Crystal; Symmetry; Case; Method; Remark; Result; experimental value
SrCaAu2Zn; No. 44; -; DFT-r2SCAN; -; density of electronic states g(E) within roughly 0.2 eV on either side of the Fermi level 0.418 states/eV per atom; -
NaO3; No. 4; [001] axis strained uniaxially by +1%; DFT-r2SCAN; -; "density of electronic states g(E) within roughly 0.2 eV on either side of the Fermi level 1.140 states/eV per atom; strain energy per atom 0.000 meV per atom; uniaxial stress (tension positive) 0.191 GPa"; -
LaNi2P2; No. 139; cell parameters taken from ZrNi2P2; DFT-r2SCAN; -; density of electronic states g(E) within roughly 0.2 eV on either side of the Fermi level 0.278 states/eV per atom; -
IrCuAl4; No. 12; -; DFT-HSE06; -; "density of electronic states g(E) within roughly 0.2 eV on either side of the Fermi level 0.203 states/eV per atom; shear modulus (VRH average) 65.51 GPa; modulus of elasticity (Hill average) 169.8 GPa; ν (Hill average) 0.296; longitudinal sound speed in the polycrystalline material 5.653 km s⁻¹; S-wave velocity of the polycrystalline material 3.042 km s⁻¹"; -
Ti2Nb4N3; Cm; -; PBEsol+SOC; -; density of electronic states g(E) within roughly 0.2 eV on either side of the Fermi level 0.379 states/eV per atom; -
HfNb2TiN2; No. 6; -; vdW-DF-cx; -; density of electronic states g(E) within roughly 0.2 eV on either side of the Fermi level 0.435 states/eV per atom; -
YAgGa; P63/mmc; -; DFT-HSE06; -; density of electronic states g(E) within roughly 0.2 eV on either side of the Fermi level 0.475 states/eV per atom; -
HgGa4P4Te; No. 160; -; BLYP; -; density of electronic states g(E) within roughly 0.2 eV on either side of the Fermi level 0.065 states/eV per atom; -
Sc6Ga2N; No. 225; +0.5% (001) biaxial strain; DFT-HSE06; -; density of electronic states g(E) within roughly 0.2 eV on either side of the Fermi level 0.777 states/eV per atom; -
AuSn; I4/mmm; -; optB88-vdW; -; density of electronic states g(E) within roughly 0.2 eV on either side of the Fermi level 0.463 states/eV per atom; -
ScAuC2; No. 38; cell parameters taken from ScNiC2; TM; -; "density of electronic states g(E) within roughly 0.2 eV on either side of the Fermi level 0.226 states/eV per atom; average vF 4.497 10⁵ m/s"; -
Co2PdNi2; No. 12; -; PBEsol+SOC; -; "density of electronic states g(E) within roughly 0.2 eV on either side of the Fermi level 1.152 states/eV per atom; maximum local spin moment 1.742 Bohr magnetons; largest orbital moment magnitude on any atom 0.080 Bohr magnetons"; -
Ti4AlSiN2; No. 187; -; rev-vdW-DF2; -; density of electronic states g(E) within roughly 0.2 eV on either side of the Fermi level 0.464 states/eV per atom; -
Y3Ru2Cd; No. 123; cell parameters taken from Y3Ru2In; DFT-PBEsol; -; "density of electronic states g(E) within roughly 0.2 eV on either side of the Fermi level 0.660 states/eV per atom; polarization-averaged intraband plasma energy 4.871 eV; intraband plasma frequency ωp (E ∥ ab) 4.982 eV; c-axis Drude plasma frequency 4.641 eV; orientationally averaged ρλ figure of merit 12.03 10⁻¹⁶ Ω m²; ρλ perpendicular to the c-axis 11.19 10⁻¹⁶ Ω m²"; -
ordered Hf0.5Zr1.5N; No. 38; -; r²SCAN+rVV10; -; density of electronic states g(E) within roughly 0.2 eV on either side of the Fermi level 0.423 states/eV per atom; -
SrPtCu; No. 187; cell parameters taken from SrPtZn; mBEEF; -; "density of electronic states g(E) within roughly 0.2 eV on either side of the Fermi level 0.355 states/eV per atom; average vF 7.117 10⁵ m/s"; -
ScTiAu4Al2; No. 123; -; DFT (LDA); -; density of electronic states g(E) within roughly 0.2 eV on either side of the Fermi level 0.331 states/eV per atom; -
FeRh; Pmma; -; PBEsol+SOC; not the ground state; "density of electronic states g(E) within roughly 0.2 eV on either side of the Fermi level 1.596 states/eV per atom; maximum local spin moment 1.833 Bohr magnetons; largest orbital moment magnitude on any atom 0.067 Bohr magnetons"; FeRh (Pm-3m): ordered moment 3.3 μB (for Fe, neutron diffraction)
PdAuPtSn2; No. 156; cell parameters taken from PdAuNiSn2; MS1; -; density of electronic states g(E) within roughly 0.2 eV on either side of the Fermi level 0.353 states/eV per atom; -
Ti2CSb; No. 166; -; DFT-r2SCAN; -; "density of electronic states g(E) within roughly 0.2 eV on either side of the Fermi level 0.808 states/eV per atom; average vF 3.978 10⁵ m/s; polarization-averaged intraband plasma energy 5.441 eV; intraband plasma frequency ωp (E ∥ ab) 6.173 eV; c-axis Drude plasma frequency 3.548 eV; orientationally averaged ρλ figure of merit 8.627 10⁻¹⁶ Ω m²"; -
Hf3VC4; I4/mmm; -; DFT-PBEsol; -; "density of electronic states g(E) within roughly 0.2 eV on either side of the Fermi level 0.354 states/eV per atom; shear modulus (VRH average) 188.8 GPa; modulus of elasticity (Hill average) 455.1 GPa; C11 544.7 GPa; C12 108.7 GPa; C13 114.1 GPa"; -
Y3AsTe2; P-3m1; +1.5% biaxial strain in the (0001) plane; DFT-r2SCAN; -; "density of electronic states g(E) within roughly 0.2 eV on either side of the Fermi level 0.444 states/eV per atom; strain energy per atom 3.994 meV per atom; mean in-plane normal stress in the tension-positive convention 1.481 GPa"; -
Sn3Si4C3; No. 160; +3% (0001) biaxial strain, out-of-plane dimension fixed; DFT-PBEsol; doubtful; "density of electronic states g(E) within roughly 0.2 eV on either side of the Fermi level 0.203 states/eV per atom; strain energy per atom 16.71 meV per atom"; -
Ta4NiCo; No. 97; [001] axis strained uniaxially by +1.5%; DFT-r2SCAN; -; density of electronic states g(E) within roughly 0.2 eV on either side of the Fermi level 0.900 states/eV per atom; -